DFT results

## TaNbO2Br4I2 (Cm), +0.8% uniaxial strain along [001]
r²SCAN+D3(BJ) results
lowest zone-centre optic mode frequency (negative when imaginary): -122.0 1/cm

## Co8SiGe3 (Pm-3m)
PBEsol results
crystal density: 7.936 g/cm^3
mean nearest-neighbor separation: 2.269 angstrom
lattice parameter a: 5.315 angstrom
average distance from Si to its 8 nearest neighbors: 2.252 angstrom
average distance from Ge to its 8 nearest neighbors: 2.318 angstrom

## Cu2ZnSiS4 (Pc), -1.2% biaxial strain in the (100) plane
r2SCAN results
lattice parameter a: 6.113 angstrom
lattice parameter b: 6.293 angstrom
c: 9.458 angstrom
crystal density: 4.091 g/cm^3
mean nearest-neighbor separation: 2.194 angstrom
smallest first-neighbour distance of copper: 2.266 angstrom
measured: Cu2ZnSiS4 (Pc): a = 6.134 Å (synchrotron powder X-ray diffraction, on the paper's own axes); unstrained Cu2ZnSiS4 (orthorhombic wurtz-stannite, Pmn21): density = 3.94 g/cm³ (observed)

## ScPt2Si2 (I4/mmm, No. 139)
vdW-DF-C09 results
V/N: 16.1 Å³ per atom

## ZrTaSn2S4Se4 (C2/m)
HSE06 results
remark: doubtful: it includes the strain energy of another functional's geometry
ΔE_mix vs. P-3m1 ZrSnS2Se2 and P-3m1 TaSnS2Se2: 4.286 meV/atom

## Li2ThBr6 (P-31m, No. 162)
rVV10 results
calculated minimum vertical band gap: 3.798 eV

## NaCaCdBi (F-43m, No. 216)
SCAN+rVV10 results
V/N: 27.4 Å³ per atom

## paramontroseite VO2 (Pnma, No. 62), +1.2% equibiaxial strain in (010)
HSE12s results
remark: doubtful
calculated energy band gap: 1.94 eV
measured: unstrained VO2 (monoclinic, P21/c): optical gap = 0.62 eV (semiconducting phase, just below the 340 K transition, optical measurements)

## V2Ru3Ir3 (P-6m2, No. 187)
PET-MAD-S 1.6 (machine-learned potential) results
bulk elastic modulus: 255 GPa

## In4PBiSb2 (R3m)
HSE06 results
ΔH_f: -0.16 eV per atom

## ZrCl4 (I-42m, No. 121)
rVV10 results
lowest zone-centre optic mode frequency (negative when imaginary): 68.96 1/cm

## In6PSb5 (C222, No. 21)
PBE0 results
V/N: 33.2 Å³ per atom